When WMoS6 (P4/mmm) is calculated with r2SCAN, the ΔHf is -0.04 eV/atom.

When SnPI (Cm) is calculated with PET-MAD-S 1.6+D3(BJ) (machine-learned potential), the volume per atom is 30.8 Å3/atom.

When ZrTiO₄ (P2₁/m) is calculated with PBE, the theoretical direct gap Eg,dir is 2.830 eV. In experiments on ZrTiO4 (alloy, Pbcn), the band gap is 3.65 eV (diffuse reflectance at room temperature).

We ran PBEsol on willemite-II trisilicon tetranitride (remark: doubtful) and found that its reciprocal of the direction-averaged inverse hole effective mass is 1.311 m_e.

We ran PBEsol on Janus SnSSe (remark: doubtful: it includes the strain energy of another functional's geometry) and found that its ΔHf is -0.38 eV/atom.

When Mn2NbMoO8 (Pm) is calculated with PBE, the mean distance between the manganese site and the 6 closest atoms is 1.994 angstrom.

We ran LDA on PbMgO₂ (P4mm) and found that its theoretical direct gap Eg,dir is 1.930 eV.

We ran PBEsol on GeSi3O8 (Immm) (-1.5% uniaxial strain along [010]) and found that its longest center-to-vertex distance in the Si coordination polyhedron is 1.858 angstrom and its mean lateral strain ε_lat is 0.182 %.

We ran GFN1-xTB (tight binding) on Ti₃HfN₄ (Cmmm) ((100) in-plane biaxial strain of +2%) and found that its strain energy is 10.39 meV atom⁻¹ and its average in-plane normal stress (+ tensile, − compressive) is 7.744 GPa.

When ZnCdO₂ (Pmn2₁) (Pm ordered phase, 50% dissimilar pairs) is calculated with PET-MAD-S 1.6+D3(BJ) (machine-learned potential), the ΔE relative to the P3m1 configuration is -39.58 meV atom⁻¹.

When MoCrN₂ (P4/mmm) is calculated with MACE-MPA-0 (machine-learned potential), the ΔHf is -0.26 eV/atom.

We ran LDA on Cu₂Au (P3̄m1) (-3% [0001] uniaxial strain) (remark: doubtful) and found that its strain energy is 7.935 meV atom⁻¹.

We ran optB88-vdW on SnTiSr₂O₆ (I4/m) (lattice parameters set to Sr₂HfSnO₆ values) and found that its electron band mass is 0.47 m_e.

When Al₂Ga₃InN₆ (Pm) (under uniaxial strain of +2% in the [010] direction, other dimensions fixed) is calculated with r2SCAN (remark: doubtful), the reciprocal of the direction-averaged inverse hole effective mass is 0.585 m_e.

We ran PBE on MgHfO3 (R3c) and found that its low-frequency dielectric constant is 17.7.

We ran MACE-MPA-0 (machine-learned potential) on Ti2HfCN2 (P3m1) and found that its volume per atom is 10.6 Å3/atom.

We ran PBE on SnSi3 (P-4m2) (+3% biaxial strain in the (001) plane) and found that its lattice constant a is 4.182 angstrom, its lattice parameter c is 5.651 angstrom, its density is 3.409 g/cm3, its average nearest-neighbor distance is 2.487 angstrom, its shortest bond length from Sn to its first coordination sphere is 2.606 angstrom and its longest center-to-vertex distance in the Sn coordination polyhedron is 2.606 angstrom.

We ran LDA on PbMgSSe (P3m1) and found that its elastic modulus C44 is -18.16 GPa.

When cubic BaTiO3 (Pm-3m) (+2% uniaxial strain along [001]) is calculated with PBE, the volume per atom is 13.2 Å3/atom. In the lab, unstrained BaTiO3 (Pm-3m) shows a volume of 13.61 Å³/atom (diffraction).

We ran revPBE on LiMnNbO4 (P4322) and found that its net spin moment is 0.71 μB/atom.

When zinc telluride (ZnTe) is calculated with PBEsol, the incompressibility is 51 GPa. When it is measured, the bulk modulus is 51 GPa (cubic ZnS type, mean cation polyhedral modulus, equals crystal's by symmetry).

When HfTi2O6 (C222) (at 2 GPa) is calculated with PBE, the volume per atom is 21.0 Å3/atom.

We ran r2SCAN on Hg₂SSe (P3m1) and found that its density is 7.619 g/cm3, its average nearest-neighbor distance is 2.603 angstrom, its lattice constant a is 4.286 angstrom, its lattice parameter c is 28.07 angstrom and its mean distance between the mercury site and the 4 closest atoms is 2.628 angstrom.

We ran PBE on Zn₂Pd₂Y₃Li (R3̄m) and found that its theoretical band gap is 0.00 eV.